Simulation summary

Q: What does LDA give for TaVH (Cm)?
A: The density of states within about 0.2 eV of the Fermi level is 0.615 states/eV per atom and the mean Fermi velocity is 4.529 10⁵ m/s.

Task: estimate the r²SCAN result for VPbS2 (P6_3/mmc).
Answer: formation energy -0.9 eV/atom

Task: estimate the PBE result for V2GaN (P63/mmc) (-1% uniaxial strain along [0001]).
Answer: mean transverse strain 0.380 %

Task: estimate the PBEsol result for Ba3Mn2S8 (R-3m) (remark: not the ground state).
Answer: volume 24 Å³/atom

Q: What does PBEsol give for Ni3Ag2Cu3Pd4 (P3m1)?
A: The computed band gap is 0.0 eV.

Q: What does PBE give for TaZrN2 (P3m1) (pressurized to 4.5 GPa)?
A: The change in volume is -2.274 %.

Q: What does PBEsol give for tungsten diboride (R-3m)?
A: The volume is 9 Å³/atom.
When WB2 (P6/mmm) is measured, the volume is 8.03 Å³/atom (diffraction).

Task: estimate the PBEsol result for HfNb7N8 (Cmmm).
Answer: volume 11 Å³/atom

Q: What does PBEsol give for Ni3Cu3InSn (Pmm2)?
A: The density of states within about 0.2 eV of the Fermi level is 0.749 states/eV per atom, the spin polarisation near the Fermi level is -10.49 % and the largest spin moment on one atom is 0.134 μB.

Q: What does PET-OMAD-S+D3(BJ) (machine-learned potential) give for cubic titanium disulfide (under biaxial strain of +1.5% in the (001) plane) (remark: without LO-TO splitting)?
A: The highest zone-center phonon frequency is 382 cm-1.

Q: What does MACE-MPA-0 (machine-learned potential) give for hcp Ru (P63/mmc) (at 4 GPa)?
A: The bulk modulus is 378 GPa.
In experiments on Ru (P63/mmc) at ambient pressure, the bulk modulus is 320.8 GPa (300 K).

Task: estimate the PW91 result for sodium bismuth sulfide (R-3m) (under biaxial strain of +1.6% in the (0001) plane).
Answer: hole mass (harmonic mean over directions) 0.811 m_e

Q: What does PBEsol give for Sc4AlN5 (Immm) ((010) in-plane biaxial strain of +2.4%, no out-of-plane cell relaxation)?
A: The mean distance to the nearest neighbour is 2.201 Å, the shortest distance from N to its first shell of neighbours is 2.169 Å and the longest distance from N to its first shell of neighbours is 2.299 Å.

Q: What does rSCAN give for In2TeSe (Cm)?
A: The computed band gap is 0.7 eV.

Q: What does LDA give for Ca4GeBr4 (P-43m)?
A: The formation energy is -1.6 eV/atom.

Task: estimate the PBEsol result for 27R-silicon carbide (+4.5% uniaxial strain parallel to [0001]).
Answer: energy relative to the unstrained cell 32.73 meV/atom and uniaxial stress, positive in tension 21.90 GPa

Task: estimate the PBE result for Au2AgGa (P-6m2).
Answer: formation energy -0.1 eV/atom

Task: estimate the PBEsol result for PtNiGeSi (Pmc2_1).
Answer: formation energy -0.5 eV/atom

Task: estimate the HSE06@PBE result for SnGe3O8 (P2) (+2% uniaxial strain parallel to [001]).
Answer: computed smallest direct gap 3.176 eV

Task: estimate the rigid-ion Morse (force field) result for cubic SrSnO3 (Pm-3m).
Answer: shear modulus (Hill average) 92.96 GPa, Young's modulus (Hill average) 232.5 GPa, elastic constant C11 288.3 GPa, elastic constant C12 88.62 GPa, elastic constant C44 88.62 GPa and Poisson's ratio (Hill average) 0.250

Q: What does PET-OMat-S (machine-learned potential) give for Fe7O8 (R-3m) (remark: doubtful; without LO-TO splitting)?
A: The highest zone-center phonon frequency is 546 cm-1.

Q: What does Tersoff (force field) give for zinc-blende SiGe?
A: The shear modulus (Hill average) is 56.96 GPa, the Young's modulus (Hill average) is 140.1 GPa, the energy relative to the Pmm2 structure is 1.24 meV/atom, the Poisson's ratio (Hill average) is 0.230, the Vickers hardness (empirical estimate) is 8.601 GPa and the longitudinal speed of sound in a polycrystal is 6.424 km/s.

Q: What does PBE give for Pb2HfTiO6 (P4mm)?
A: The computed smallest direct gap is 2.784 eV.

Task: estimate the LDA result for In5AlAs6 (P3m1) (-1.5% biaxial strain in the (0001) plane).
Answer: energy relative to the unstrained cell 4.969 meV/atom and mean in-plane stress, positive in tension -1.998 GPa